Computed values

| compound | space group | system | method | remark | result | lab value |
|---|---|---|---|---|---|---|
| rhombohedral BaTi₃O₆ | R32, no. 155 | - | PBE | - | DOS near E_F (about ±0.2 eV) 0.520 states/eV per atom; spin polarization near E_F 95.99 %; max. atomic spin moment m_s 1.144 μ_B | - |
| rhombohedral FePtPdNi | R3m, no. 160 | -1% biaxial strain in the (10-10) plane | PET-OMat-S (machine-learned potential) | - | strain-induced change in total energy 2.583 meV/atom; average in-plane stress (tensile positive) -3.072 GPa | - |
| ZrSiC2 | P63mc | - | PBE | - | conduction-band effective mass 0.49 m_0 | - |
| cubic Zr₃Cu | Pm-3m, no. 221 | - | MS2 | - | DOS near E_F (about ±0.2 eV) 1.239 states/eV per atom; average electron speed at the Fermi level 2.824 10⁵ m/s | - |
| Ga₂Te₂ClI | - | 2D form, +3% biaxial strain in its plane | HSE03 | doubtful | E_vac − E_CBM 4.4 eV | - |
| anti-CdI2-type tantalum hemicarbide | - | +2.4% biaxial strain in the (0001) plane, other dimensions held | PBEsol | - | calculated energy band gap 0.0 eV | unstrained Ta2C (P-3m1): band gap = 0 eV (a metal, no gap) |
| hexagonal gallium phosphide | - | - | GFN1-xTB (tight binding) | - | mean atomic volume 23 A^3/atom | GaP (F-43m): volume = 20.24 Å³/atom (diffraction) |
| MnCoFe6 | Pmm2 | at 8 GPa | PBEsol | - | mean atomic volume 10 A^3/atom | - |
| hexagonal WMo₇N₈ | P-6m2, no. 187 | +0.8% biaxial strain in the (0001) plane | PET-OMat-S (machine-learned potential) | - | strain-induced change in total energy 2.791 meV/atom; average in-plane stress (tensile positive) 5.457 GPa | - |
| LaLi | Pm-3m | - | PBEsol | - | ΔH_f 0.2 eV per atom | - |
| In2Ga3P5 | R3m | - | HSE06+D3(BJ) | - | calculated minimum vertical band gap 1.683 eV | Ga0.6In0.4P (alloy, F-43m): optical gap = 1.85 eV (continuous film 3-3.5 nm thick on GaP(111), ion-implanted and annealed, light absorption edge extrapolation) |
| MnP-type PdSi | Pnma | - | PBEsol | - | mean atomic volume 15 A^3/atom | volume = 14.65 Å³/atom (diffraction) |
| Ba2ZrRuO6 | Fm-3m | at 1.5 GPa | PBEsol | - | unit-cell parameter a 8.117 angstrom; density 6.992 g/cm³; ⟨d_NN⟩ 2.169 angstrom | - |
| monoclinic In₅GaAl₂N₈ | Cm, no. 8 | - | PBEsol | - | conduction-band effective mass 0.09 m_0 | - |
| rhombohedral InGaO₃ | R-3, no. 148 | +1.2% biaxial strain in the (0001) plane | PBEsol | - | ε_⊥ (normal to the (0001) plane) -1.038 % | - |
| rhombohedral Zn₅Sn | R32, no. 155 | at 10 GPa | PBE | - | unit-cell parameter a 4.564 angstrom; c 16.00 angstrom; density 7.693 g/cm³; ⟨d_NN⟩ 2.600 angstrom; minimum first-shell coordination distance d_min of Sn 2.692 angstrom; maximum distance from Sn to its first-shell neighbors 2.692 angstrom | - |
| HgSnSTe | Amm2 | - | LDA | - | mean atomic volume 24 A^3/atom | - |
| Ruddlesden–Popper Sr3V2O7 | I4/mmm | +1% uniaxial strain along [001] | PBEsol | - | strain averaged over the two transverse directions -0.242 % | - |
| rhombohedral SnZnTe₂ | R-3m, no. 166 | - | SevenNet-l3i5 (machine-learned potential) | - | elastic constant C11 53.24 GPa; elastic constant C12 44.35 GPa; elastic constant C13 32.33 GPa; elastic constant C33 67.55 GPa; elastic constant C44 3.99 GPa | - |
| CsKPtCl3Br3 | R3m | - | PBE | doubtful | direction-averaged hole mass m_h (harmonic mean) 1.892 m_0 | - |
| CsCl-type SiRu | Pm-3m, no. 221 | at 3 GPa | PBEsol | - | DOS near E_F (about ±0.2 eV) 0.128 states/eV per atom | - |
| Co2GeS2Se | P21 | +1.2% biaxial strain in the (010) plane | PBEsol | - | unit-cell parameter a 5.588 angstrom; lattice constant b 5.495 angstrom; c 5.596 angstrom; density 6.450 g/cm³; ⟨d_NN⟩ 2.260 angstrom; minimum first-shell coordination distance d_min of Se 2.344 angstrom | - |
| tetragonal Sn₂SrCaHf₄O₁₂ | I4/mmm, no. 139 | - | MACE-MPA-0 (machine-learned potential) | - | mean atomic volume 14 A^3/atom | - |
| monoclinic Sc₃InN₄ | C2/m, no. 12 | +0.8% biaxial strain in the (100) plane | SevenNet-l3i5+D3(BJ) (machine-learned potential) | - | strain-induced change in total energy 1.854 meV/atom; average in-plane stress (tensile positive) 3.149 GPa | - |
| cubic Li₁₆EuAl₁₂ | I-43m, no. 217 | - | PBE+U | - | unit-cell parameter a 10.18 angstrom | - |
| monoclinic In₃Al₂N₄Sb | Cm, no. 8 | - | LDA | - | DOS near E_F (about ±0.2 eV) 0.142 states/eV per atom | - |
| monoclinic Hf₂ZrTiSi₄ | Pm, no. 6 | - | PET-MAD-S 1.6 (machine-learned potential) | - | ΔH_f -0.9 eV per atom | - |
| MgLi2P | Pnma | - | MACE-MPA-0 (machine-learned potential) | - | mean atomic volume 17 A^3/atom | - |
| tetragonal InGaAl₂Sb₄ | P-4m2, no. 115 | -1% uniaxial strain along [110] | HSE06@PBE | - | calculated energy band gap 0.9 eV | - |
| fluorite-type lutetium dihydride | Fm-3m, no. 225 | -0.5% biaxial strain in the (111) plane | WC | - | calculated energy band gap 0.0 eV | unstrained LuH2 (Fm-3m): band gap = 0 eV (a metal, no gap) |
| tetragonal PbTiO3 | P4mm | - | rev-vdW-DF2 | - | lowest zone-center optical phonon frequency (negative if imaginary) 89.19 1/cm | - |
| rhombohedral MoSi₇C₈ | R3m, no. 160 | - | r²SCAN | - | DOS near E_F (about ±0.4 eV) 0.114 states/eV per atom | - |